Computed values

rutile GeO2
functional: r2SCAN meta-GGA
density: 6.22 g/cc
signed distance to the hull of all other phases (positive above): -472 meV/atom
E_coh per atom: 5.00 eV atom⁻¹
experiment: density 6.239 g/cm³ (α, tetragonal, 293 K), cohesive energy 4.9919 eV per atom (tetragonal, 0 K)

CuBO2 (I-42d), temperature: 300, grain: 20
functional: r²SCAN+U
phonon thermal conductivity κph in the direction where it is highest, from the Boltzmann equation with r2SCAN+U at room temperature: 8.92 W m⁻¹ K⁻¹
average lattice thermal conductivity of the isotopically pure crystal at room temperature (BTE, r2SCAN+U): 8.72 W m⁻¹ K⁻¹
Γ_4ph/Γ_total of heat-carrying phonons at room temperature (r2SCAN+U, BTE): 23.5 %
MFP above which phonons contribute half of κL at room temperature from the Boltzmann transport equation with r²SCAN+U: 43.3 nm
a-axis lattice thermal conductivity κ_lat at room temperature (r2SCAN+U, phonon BTE): 8.49 W m⁻¹ K⁻¹
b-axis lattice thermal conductivity κl at room temperature from Boltzmann transport theory at the r²SCAN+U level: 8.49 W m⁻¹ K⁻¹

ScRhB2O6 (#148)
functional: G0W0 with spin-orbit coupling
calculated bandgap: 3.93 eV

chalcopyrite ZnSiAs2 (#122)
functional: r²SCAN+rVV10
density: 4.75 g/cc
signed distance to the hull of all other phases (positive above): -111 meV/atom
E_coh per atom: 3.42 eV atom⁻¹
experiment: density 4.7 g/cm³ (chalcopyrite)

Sn4AlGaK2 (#4), temperature: 300, mass of: K, mass: 23.0
functional: Boltzmann equation in r²SCAN, with K's mass set to 23
coherence fraction κC/(κP + κC) at room temperature from r2SCAN BTE calculations with one element's mass modified: 8.23 %
Γ_4ph/Γ_total of heat-carrying phonons at room temperature (r2SCAN, BTE, mass of one element changed): 6.9 %
κ-weighted median phonon MFP at room temperature with mass substitution on one element (Boltzmann transport, r2SCAN meta-GGA): 62.1 nm
a-axis lattice thermal conductivity κ_lat at room temperature with mass substitution on one element (r2SCAN, phonon BTE): 1.33 W m⁻¹ K⁻¹
b-direction κph at room temperature from the Peierls–Boltzmann equation at the r²SCAN level, with one element assigned a different atomic mass: 1.58 W m⁻¹ K⁻¹
r²SCAN Boltzmann transport lattice thermal conductivity κ_lat along c at room temperature with an artificial mass for one element: 1.46 W m⁻¹ K⁻¹

Mg2AsP (P212121)
functional: r2SCAN meta-GGA
shear modulus of elasticity: 30 GPa
Young's modulus: 76 GPa

Ti2MgGe2O9 (#15)
functional: r2SCAN meta-GGA
calculated minimum direct energy gap: 3.26 eV

Pt5SbTe2 (I4/mmm)
functional: r²SCAN+D4
magnetization M: 0.00 Bohr magnetons per atom

In2BaTe2 (#166)
functional: HSE06 hybrid DFT
calculated minimum direct energy gap: 1.42 eV
calculated energy gap including spin-orbit interaction: 0.91 eV

Al4Zn3BeSb4Te4 (#6)
functional: r²SCAN+rVV10
shear modulus of elasticity: 29 GPa
Young's modulus: 75 GPa

Al2Zn2Ag5Ru6Ge3 (#123)
functional: r2SCAN meta-GGA
enthalpy of formation: -0.26 eV atom⁻¹

La2Lu6Ga (I4/mmm)
functional: r2SCAN meta-GGA
bulk modulus B: 43 GPa

SnTiHfO6 (#102)
functional: TASK
calculated smallest vertical gap minus fundamental gap at the TASK level: 0.00 eV

AlBe2PN4 (#82)
functional: HSE06 hybrid DFT
atomic volume: 8.3 Å³ per atom

AlAg2BO4 (#82)
functional: r2SCAN meta-GGA
magnetization M: 0.00 Bohr magnetons per atom

BiCs3Se3 (#198)
functional: r2SCAN meta-GGA
electronic contribution to the dielectric constant from r2SCAN: 4.05

AlPtSc (#62), (201) facet
functional: r2SCAN meta-GGA
electron work function: 3.80 eV

SnGa2Mn (#14)
functional: r2SCAN meta-GGA
atomic volume: 18.6 Å³ per atom

Al2ZnSi4P2S (#160)
functional: r2SCAN meta-GGA
calculated minimum direct energy gap: 1.63 eV

frohbergite (FeTe2)
functional: HSE06 hybrid DFT
calculated bandgap: 1.09 eV
experiment: band gap 0.35 eV (electrical transport)

CaSn2O5 (Cmcm)
functional: r2SCAN meta-GGA
r2SCAN phonon thermal conductivity κph in the direction of best heat conduction at room temperature: 5.13 W m⁻¹ K⁻¹

TiPt2O6 (#162)
functional: r²SCAN, quasi-harmonic to first order
αV/3 at room temperature (r2SCAN): 5.3 ppm/K
linear thermal expansivity α averaged from 300 K to 1000 K using the r2SCAN meta-GGA: 6.9 ppm/K
r2SCAN Grüneisen parameter γ at room temperature: 1.23
αV BT (300 K, r²SCAN): 3.47 MPa/K

Ru3Ba2O9 (#197)
functional: r2SCAN meta-GGA
magnetization M: 0.00 Bohr magnetons per atom

PbGeTeSe (#8)
functional: r²SCAN+rVV10
density: 7.17 g/cc
signed distance to the hull of all other phases (positive above): 31 meV/atom
E_coh per atom: 3.41 eV atom⁻¹